## Al2O3 in P21/c, (001) surface, 10.1 Å film
HSE12s results
remark: doubtful: it includes the strain energy of another functional's geometry
surface energy: 1.42 J/m²
measured: Al2O3 (phase not stated): mean surface energy 0.905 J/m² (face)

## Sn₃Ti₅ in P6₃/mcm, Lu-for-Sn substitution (Lu_Sn), 1 in 12
LDA results
density of states within about 0.4 eV of the Fermi level: 1.061 states/eV per atom

## MoReS₃Te in Pm
LDA results
density of states within about 0.2 eV of the Fermi level: 0.599 states/eV per atom

## GeTi₃ in Cmcm, (100) face, 9.0 Å film
HSE06 results
density of states within about 0.2 eV of the Fermi level: 0.557 states/eV per atom

## Co₃Fe₃Ni in Fmm2
PBEsol results
lattice constant a: 2.811 Å
lattice constant b: 3.943 Å
lattice constant c: 27.41 Å
density: 8.811 g/cm³
mean distance to the nearest neighbour: 2.406 Å
mean distance from Ni to its 8 nearest neighbours: 2.411 Å

## Co₃CuNi₃ in R3m
SevenNet-0 (machine-learned potential) results
bulk modulus: 182 GPa

## GaMg₆Sn in P4/mmm, Ge-for-Sn substitution (Ge_Sn), 1 in 8
r²SCAN results
substitution energy: 0.24 eV

## S₄SnTa in C2/m, freestanding sheet, 1 layer
rev-vdW-DF2 results
density of states within about 0.2 eV of the Fermi level: 0.411 states/eV per atom

## MoP₂ in Cmc2₁, Cd-for-Mo substitution (Cd_Mo), 1 in 12
r2SCAN+SOC results
remark: doubtful: it includes the strain energy of another functional's geometry
substitution energy: 4.28 eV

## AlGaTi in I4₁/amd, neutral antisite Ti on the Al sublattice (Ti_Al), 24-atom cell
r²SCAN results
mean outward shift of the defect site's first shell of neighbours: -0.002 Å
largest shift of a host atom: 0.041 Å

## CeCl₆Cs₂Na in Fm3̄m, Rb-for-Cs substitution (Rb_Cs), 1 in 8
HSE06 results
calculated gap between filled and empty levels: 4.811 eV
net spin moment of the cell: 4 μB
largest spin moment on one atom: 0.975 μB

## Al₄Ga₂N₅P in P3m1, neutral vacancy on the Al sublattice (V_Al) (site 3 of 4), 36-atom cell
r²SCAN results
density of states within about 0.4 eV of the Fermi level: 0.157 states/eV per atom

## Mg2Cd2STe3 in Cm, (010) surface, 11.1 Å film
HSE06 results
electron affinity: 3.45 eV

## BaIrAs2, (001) film, about 11 Å thick (on the ordered crystal's own axes)
HISS results
calculated band gap: 0.00 eV

## Ag₃GeS₄ in Pmn2₁, neutral vacancy on the Ge sublattice (V_Ge), 32-atom cell, from the pure elements
MACE-MPA-0 (machine-learned potential) results
formation energy: 1.20 eV

## Ni₂P₂Sr in I4/mmm, (100) face, 7.8 Å film
HSE06 results
calculated band gap: 0.00 eV
measured: bulk Ni2P2Sr (Immm): band gap 0 eV (a metal, no gap)